Computed values

* chalcopyrite CdGeP$_2$ (I$\bar{4}$2d): DFT (PBEsol) volume 22 Å³/atom; vs expt.: volume 22.15 Å³/atom (diffraction)
* tetragonal ScPd$_5$Si (P4/mmm): MS-PBEl volume 15 Å³/atom
* trigonal ZrSnTe$_4$ (P3m1): r2SCAN+D3(BJ) volume 32 Å³/atom
* rhombohedral Y$_2$In$_2$AlN$_5$ (R$\bar{3}$m): DFT (PBEsol) volume 12 Å³/atom
* monoclinic Mn$_{10}$PbSi (C2/m): HSE12s (remark: doubtful: it relaxed to a cell whose proportions differ from the given one's by over 8%) volume 19 Å³/atom
* Al3PSb2 (I-4m2), -0.5% biaxial strain in the (110) plane: PET-OMAD-S+D3(BJ) (machine-learned potential) volume 25 Å³/atom
* monoclinic CuAgCdSnS$_2$Te$_2$ (C2): PET-OMat-S (machine-learned potential) volume 28 Å³/atom
* tetragonal CaAuZn$_2$Pb (I4mm): HSE12s volume 23 Å³/atom
* AgAuAl2S4 (I-4): PET-MAD-S 1.6+D3(BJ) (machine-learned potential) volume 21 Å³/atom
* rhombohedral ordered MgS$_{0.5}$Se$_{0.5}$ (R$\bar{3}$m): PET-OMat-S (machine-learned potential) volume 19 Å³/atom
* chalcopyrite AgGaS$_2$: DFT (PBEsol) volume 21 Å³/atom; vs expt.: volume 21.30 Å³/atom (diffraction)
* Ba2Au3Ge (Pmm2): BLYP volume 30 Å³/atom
* Sn2Ge3C (Cm): DFT (LDA) volume 22 Å³/atom
* tetragonal ordered In$_{0.4}$Al$_{0.6}$P (I$\bar{4}$m2), at 1 GPa: PET-MAD-S 1.6 (machine-learned potential) volume 22 Å³/atom
* cubic BeCd$_3$Te$_4$ (P$\bar{4}$3m): hybrid DFT (HSE06) volume 32 Å³/atom
* orthorhombic La$_2$PtPb$_3$ (Imm2): hybrid DFT (HSE06) volume 30 Å³/atom
* rhombohedral ordered AlAs$_{0.8}$Sb$_{0.2}$ (R3m): DFT (r2SCAN) volume 24 Å³/atom
* orthorhombic ordered InP$_{0.5}$As$_{0.5}$ (Pmn2$_1$): PET-OMAD-S (machine-learned potential) volume 27 Å³/atom
* YSc2AlN4 (R-3m), at 3 GPa: PET-OMat-S (machine-learned potential) volume 11 Å³/atom
* 3R-WSe$_2$, (0001) in-plane biaxial strain of +1%: HSE06+D3(BJ) volume 19 Å³/atom; vs expt.: unstrained WSe2 (P63/mmc): volume 20.26 Å³/atom (diffraction)
* triclinic ordered ZnSn$_{0.5}$Si$_{0.5}$Sb$_{0.5}$P$_{1.5}$ (P1): DFT (PBEsol) volume 22 Å³/atom
* orthorhombic ordered Al$_{0.5}$Ga$_{0.5}$N (Pmn2$_1$): DFT (LDA) volume 11 Å³/atom
* rhombohedral Cu$_2$MoBr$_6$ (R$\bar{3}$), (0001) in-plane biaxial strain of -1.2%: HSE06+D3(BJ) volume 24 Å³/atom
* rhombohedral CrSbF$_6$ (R$\bar{3}$): PET-OMat-S (machine-learned potential) volume 17 Å³/atom